When Th2Au3Al4Si2 (Cmmm) is calculated with r²SCAN, the calculated band gap is 0.0 eV.
When TlAlSiO4 (P2_1/c) is calculated with DD-RSH-CAM with spin-orbit coupling, the calculated band gap is 6.2 eV.
When Zn4In2O7 (P6_3/mmc) is calculated with r²SCAN, the calculated band gap is 1.1 eV.
When B4C (Cm) is calculated with r²SCAN+rVV10, the calculated band gap is 3.2 eV. Measurements on B4C (R-3m) find a band gap of 2.09 eV (boron carbide, exact stoichiometry not stated; later revised value).
We ran DD-RSH-CAM with spin-orbit coupling on La2Zn2O5 (Pnma) and found that its calculated band gap is 4.6 eV.
When ordered Mg0.2Hg0.8S (I-4m2) is calculated with HSE, the calculated band gap is 0.9 eV.
We ran HSE on Cr8O21 (P-1) and found that its calculated band gap is 2.5 eV.
We ran r²SCAN on Th3Ga4 (Immm) and found that its calculated band gap is 0.0 eV.
When Bi(TeO3)I (P21/c) is calculated with HSE, the calculated band gap is 3.3 eV.
When AgCuAl2S4 (I-42m) is calculated with HSE, the calculated band gap is 2.6 eV.
We ran HSE on CdBe2Se3 (Fdd2) and found that its calculated band gap is 3.4 eV.
We ran HSE on InAlSeS2 (Cmc2_1) and found that its calculated band gap is 2.8 eV.
When La2SiP (Cmcm) is calculated with DFT-LDA, the calculated band gap is 0.0 eV.
We ran r²SCAN+rVV10 on SnTe (Cmcm) and found that its calculated band gap is 0.0 eV. Experiment gives SnTe (Fm-3m) a band gap of 0.18 eV.
We ran an optimally tuned hybrid with spin-orbit coupling on Y4N2S3 (C2/m) and found that its calculated band gap is 2.5 eV.
When Ba2Zr7O16 (R-3) is calculated with HSE, the calculated band gap is 5.5 eV.
When Ca2Y2O5 (Cmce) is calculated with HSE, the calculated band gap is 5.3 eV.
When KBrO4 (Pnma) is calculated with HSE, the calculated band gap is 5.9 eV.
We ran HSE on LuZnAsO (P4/nmm) and found that its calculated band gap is 1.7 eV.
When Sb2S3 (Fd-3m) is calculated with HSE06+D3, the calculated band gap is 2.5 eV. As measured, Sb2S3 (orthorhombic, Pnma) has a band gap of 1.7 eV (300 K).
When chalcopyrite CaGeN2 is calculated with HSE, the calculated band gap is 4.0 eV.
We ran r²SCAN on Sr2CuGa3 (P6/mmm) and found that its calculated band gap is 0.0 eV.
We ran HSE06+D3 on Ga4SnSb2Se (I-42m) and found that its calculated band gap is 0.8 eV.
When ZnBeTe2 (I-42d) is calculated with DD-r²SCANH with spin-orbit coupling, the calculated band gap is 2.8 eV.
When pyrite-type MgSe2 (Pa-3) is calculated with evGW0, the calculated band gap is 3.4 eV.
When ordered Mg0.5Cd0.5Se (P-4m2) is calculated with HSE, the calculated band gap is 2.5 eV.
When NaCuZrS3 (Cmcm) is calculated with DD-RSH-CAM with spin-orbit coupling, the calculated band gap is 1.7 eV. In the lab, NaCuZrS3 (Cmcm) shows a band gap of 1.4 eV (powder, diffuse reflectance).
When GePSe (Pnna) is calculated with HSE06+D3, the calculated band gap is 1.9 eV.
When LiBi4Nb3O14 (C2/c) is calculated with HSE, the calculated band gap is 3.9 eV. In the lab, it shows a band gap of 3.0 eV (UV-visible spectra).
When K2CoV2O7 (P-42_1m) is calculated with r²SCAN+U, the calculated band gap is 2.7 eV.
When Cd3BeTe4 (I-42m) is calculated with r²SCAN, the calculated band gap is 1.6 eV.
We ran DD-RSH-CAM with spin-orbit coupling on Al2Ge4O11 (P-1) and found that its calculated band gap is 6.8 eV.